Calculated properties

(133)-oriented Si1 W2 surface [Fddd] | r²SCAN | work function: 4.40 eV
SrMg3Cr8F48 [P-1] | r²SCAN+U+rVV10 (remark: the magnetic order is undecided) | maximum local magnetic moment: 0.84 μ_B | net magnetization: 0.13 T | energetic preference for ferromagnetism over the lowest-lying alternative ordering: 1 meV per magnetic atom
(311)-oriented Al1 Pd1 Sc2 surface [Fm-3m] | r²SCAN (remark: perhaps lowered by a distortion) | surface formation energy: 1.46 J/m2
B1 Mn2 W1 [Cmcm] | r²SCAN+rVV10 | incompressibility: 259 GPa
La5 N1 O2 S4 [C2/m] | HSE | total magnetic moment per atom: 0.00 μB per atom
Li2Sr2Nb3O10 [I4/mmm], (101) surface | r²SCAN | surface formation energy: 1.06 J/m2
K2 S3 Ti1 [C2/c] | r²SCAN+rVV10 | heat of formation: -1.60 eV per atom
D019 Fe3Sn [P6_3/mmc] | r²SCAN | atomic volume: 14.1 Å3/atom; vs lab value: volume = 13.98 Å³/atom (diffraction)
wurtzite-stannite Cu2MgSiS4 | HSE06 with spin-orbit coupling where it matters, averaged at 300 K, over all directions | avg. m_h* at the HSE06 level: 1.16 m0
V3Sb4 [C2/m] | r²SCAN+rVV10 | maximum local magnetic moment: 2.03 μ_B | net magnetization: 0.00 T | magnitude of the spin polarisation P at the Fermi energy: 0.00 %
BaAlO(BO3) [P21/c] | r²SCAN | atomic volume: 12.9 Å3/atom
Bi2Mo3O12 [P21/c], (010) surface | r²SCAN | surface formation energy: 0.26 J/m2
rhombohedral bismuth selenide [R-3m] | r²SCAN+rVV10 | area-normalized exfoliation energy: 17.9 meV/Å² | monolayer ionization potential: 6.208 eV | net sheet magnetisation of a free-standing layer: 0 μB per nm² | computed smallest direct bandgap minus fundamental bandgap of an isolated layer: 0.35 eV | computed bulk-to-monolayer band-gap widening: 0.59 eV
SrCo4O8 [R-3m] | r²SCAN | computed band gap: 0.00 eV
Hg1 K2 Se4 Sn1 [I-42m] | HSE | computed minimum direct energy gap: 2.47 eV | computed band gap with SOC: 2.34 eV; vs lab value: Hg1 K2 Se4 Sn1 (tetragonal): band gap = 2.01 eV
(100)-oriented C4 Nb5 Ti1 surface [C2/m] | the study of adsorption in HSE06+D4 (starting from r²SCAN's structures) | HSE06-D4 E_ad of H: -1.32 eV
Al1 Mg2 Tm3 [Cmmm] | r²SCAN | heat of formation: -0.22 eV per atom
Ga1 N4 Ti6 [Cmcm] | r²SCAN | heat of formation: -1.58 eV per atom
Ge1 O2 V1 [C2/m] | r²SCAN+U | maximum local magnetic moment: 1.48 μ_B | net magnetization: 0.00 T | magnitude of the spin polarisation P at the Fermi energy: 0.00 % | energetic preference for ferromagnetism over the lowest-lying alternative ordering: -46 meV per magnetic atom
ScInTe3 [Cmc21], (010) surface | the study of adsorption in HSE06 (starting from r²SCAN+rVV10's structures) | HSE06 adsorption energy of CO: 0.02 eV
Zn3BeTe4 [P-43m] | r²SCAN | area-averaged γ of the equilibrium crystal shape (ECS): 0.33 J/m2 | fractional area of the dominant set of symmetry-equivalent faces on the Wulff polyhedron: 100 % | flatness of the equilibrium crystal habit: 1 | equilibrium crystal shape (ECS) elongation: 1 | sphericity Ψ of the equilibrium particle shape: 0.905 | 5 nm particle formation energy: -0.455 eV per atom
(111)-oriented B1 Mo1 N1 Nb1 surface [Cmcm] | r²SCAN | surface formation energy: 2.12 J/m2
Na1 Nb2 O7 Sr2 [I4/mmm] | r²SCAN | heat of formation: -2.96 eV per atom
SrRh2P2 [I4/mmm] | r²SCAN | total magnetic moment per atom: 0.00 μB per atom